Calculated properties

Q: What does MACE-MPA-0 (machine-learned potential) give for Cu4Co4Pt2MnNi (I4/mmm)?
A: The heat of formation is 0.05 eV atom⁻¹.

Q: What does PET-OMat-S (machine-learned potential) give for 2H-Ag?
A: The volume per atom is 17.9 A^3/atom.
As measured, it has a volume of 17.81 Å³/atom (diffraction).

Q: What does LDA give for LaLu2Ga2 (I4/mmm)?
A: The DOS near EF (about ±0.2 eV) is 0.725 states/eV per atom.

Task: estimate the PET-OMAD-S (machine-learned potential) result for ordered Hg0.2Zn0.8Se0.2Te0.8 (#8) ((001) biaxial strain, ε = -0.75%) (remark: without LO-TO splitting).
Answer: highest optical phonon frequency at Γ 209 cm-1

Task: estimate the HSE06 result for AlGa2Mn3 (#65).
Answer: net magnetization 2.04 μ_B/atom

Q: What does PBEsol give for fluorite-type LuH2 (Fm-3m) (+4.5% shear strain between [001] and [110])?
A: The frequency of the lowest Γ-point optical mode (negative values denote imaginary frequencies) is 955.5 cm-1, the dimensionless electron–phonon coupling λel-ph is 0.267 and the electron mean free path at 300 K is 11.81 nm.

Task: estimate the PBEsol result for InSb2Te (#2) ((010) biaxial strain, ε = -1%).
Answer: theoretical band gap 0.00 eV

Task: estimate the PBEsol result for ordered ZnSiP0.5As1.5 (#5) ((001) biaxial strain, ε = +1%).
Answer: frequency of the lowest Γ-point optical mode (negative values denote imaginary frequencies) 78.89 cm-1

Q: What does PBEsol give for SnZrO4 (#65) (remark: without LO-TO splitting)?
A: The highest optical phonon frequency at Γ is 744 cm-1.

Q: What does HISS give for GaTlK2Se6 (#8)?
A: The theoretical min. direct gap is 1.060 eV.

Q: What does PBEsol give for ordered AlP0.6As0.2Sb0.2 (#160)?
A: The VRH shear modulus G is 39.61 GPa, the VRH Young's modulus is 101.0 GPa, the elastic stiffness coefficient c11 is 134.2 GPa, the elastic stiffness coefficient c12 is 47.31 GPa, the elastic stiffness coefficient c13 is 40.08 GPa and the elastic stiffness coefficient c33 is 147.4 GPa.

Q: What does PBEsol give for HgMg2Ge (#225)?
A: The longitudinal acoustic velocity (polycrystalline average) is 3.953 km s⁻¹, the aggregate shear-wave velocity VS is 2.242 km s⁻¹ and the Debye temperature from elastic constants is 274.9 K.

Task: estimate the r2SCAN result for AuLaOSe (#129).
Answer: ρ 9.006 g/cm^3, average nearest-neighbor distance 2.596 Å, lattice parameter along the a axis 4.117 Å, cell length c 9.374 Å and mean Au-site bond distance (CN = 8) 2.855 Å

Q: What does HSE06+D3 give for Sr2CdI6 (P-31m) (at 3 GPa)?
A: The theoretical band gap is 3.09 eV.

Task: estimate the PBEsol result for SnHfCd2O6 (#146) ((0001) biaxial strain, ε = +3%).
Answer: strain energy 21.68 meV/atom and mean in-plane normal stress in the tension-positive convention 9.110 GPa

Task: estimate the HSEsol+SOC result for ordered Zn0.5Cd0.5S0.25Te0.75 (#5).
Answer: effective mass of electrons 0.12 m_0

Q: What does r2SCAN give for SrSc2O4 (Fd-3m)?
A: The theoretical band gap is 4.07 eV.

Task: estimate the LDA result for Ga2InAs2Sb (#8).
Answer: volume per atom 25.9 A^3/atom

Q: What does LDA give for AlKCs2H6 (#225)?
A: The bulk modulus is 28 GPa.

Task: estimate the PBEsol+DMFT result for InNi2AgSb (#156).
Answer: largest persistent d-electron local moment in the paramagnet 0.042 Bohr magnetons, maximum equal-time d-shell moment 0.951 Bohr magnetons and QP mass enhancement 1.234

Q: What does r2SCAN give for LuYLi6As4 (#12)?
A: The lattice parameter along the a axis is 15.29 Å, the cell length b is 4.202 Å, the cell length c is 7.273 Å, the ρ is 4.888 g/cm^3, the average nearest-neighbor distance is 2.601 Å and the ∠(a, c) of the conventional cell is 118.4 deg.

Q: What does r2SCAN give for LiRb2TeH (#123)?
A: The heat of formation is -0.68 eV atom⁻¹.

Q: What does r2SCAN give for Bi3Ba2 (#71) ((001) biaxial strain, ε = -2%)?
A: The DOS near EF (about ±0.2 eV) is 0.392 states/eV per atom, the strain energy is 8.494 meV/atom and the mean in-plane normal stress in the tension-positive convention is -1.815 GPa.

Q: What does AM05 give for NiRu (#59)?
A: The volume per atom is 11.9 A^3/atom.